First-principles data

FeCoB<sub>2</sub> (#31), (100) surface plane, 9.0 Å film; DFT (PBEsol); N(E) within ~0.2 eV of E<sub>F</sub>: 0.610 states/eV per atom; spin polarization near the Fermi level: -57.53 %; maximum site-projected spin moment: 1.973 μ_B
Zr<sub>3</sub>Ti<sub>2</sub>Si<sub>3</sub> (#193), Hf-on-Ti substitution, 12.5% Hf; r2SCAN meta-GGA; unit-cell parameter a: 7.812 angstrom; lattice parameter c: 5.354 angstrom; average distance from the dopant site to its 8 nearest neighbors: 2.767 angstrom; volume change per atom: 0.987 %
HfZr2MoB8 (Pmmm), Ta substituting for Zr (site 2 of 2), 25% Ta; DFT (PBEsol); N(E) within ~0.4 eV of E<sub>F</sub>: 0.256 states/eV per atom
ordered ZnTe<sub>0.75</sub>Se<sub>0.25</sub> (#215); DFT (PBE); heat of formation: -0.51 eV per atom
LaRu<sub>2</sub>P<sub>2</sub> (#139), (101) surface plane, 3.8 Å film; r2SCAN meta-GGA; calculated bandgap: 0.00 eV; vs experimental value: bulk LaRu2P2 (I4/mmm): band gap 0 eV (a metal, no gap)
PdP<sub>2</sub> (#15), (100) surface plane, 11.8 Å film; DFT (PBEsol); WF: 5.15 eV
LiPt (P-6m2); DFT (PBE); cell volume per atom: 13.9 Å3/atom; vs experimental value: volume 13.62 Å³/atom (diffraction)
Cu4OS (P-43m), (110) surface, 6.4 Å film; PBE+U; specific surface energy: 0.61 J m⁻²
SrCaHfRuO<sub>6</sub> (#82); rSCAN (remark: doubtful: it includes the strain energy of another functional's geometry); heat of formation: -2.89 eV per atom
ordered In<sub>0.5</sub>Al<sub>0.5</sub>P<sub>0.5</sub>As<sub>0.5</sub> (#160), (11-20) surface plane, 8.2 Å film; revPBE; calculated minimum direct band gap: 1.537 eV
tetragonal ZrO<sub>2</sub>, P-on-O substitution, 1 in 16; DFT (PBE); M<sub>tot</sub> per cell: 1 μ_B; maximum site-projected spin moment: 0.391 μ_B
pyrite-type AuSb<sub>2</sub>, Ga-on-Au substitution, 1 in 8; r2SCAN meta-GGA; energy of substitution: 0.36 eV
PdAg<sub>2</sub> (#71); DFT (PBEsol); DOS(E<sub>F</sub>): 0.306 states/eV per atom; average electron speed at the Fermi level: 9.812 10⁵ m/s
Ge<sub>2</sub>COS (#9); DFT (PBE); electron band mass: 0.37 mₑ
ordered PbS<sub>0.5</sub>Se<sub>0.5</sub> (#166), (11-20) surface plane, 4.3 Å film; optB88-vdW (remark: doubtful: it includes the strain energy of another functional's geometry); specific surface energy: 0.34 J m⁻²
PtSeTe (#156), Bi-on-Te substitution, 1 in 9; DFT (PBEsol); unit-cell parameter a: 3.920 angstrom; lattice parameter c: 4.955 angstrom; average distance from the dopant site to its 3 nearest neighbors: 2.740 angstrom; volume change per atom: 0.641 %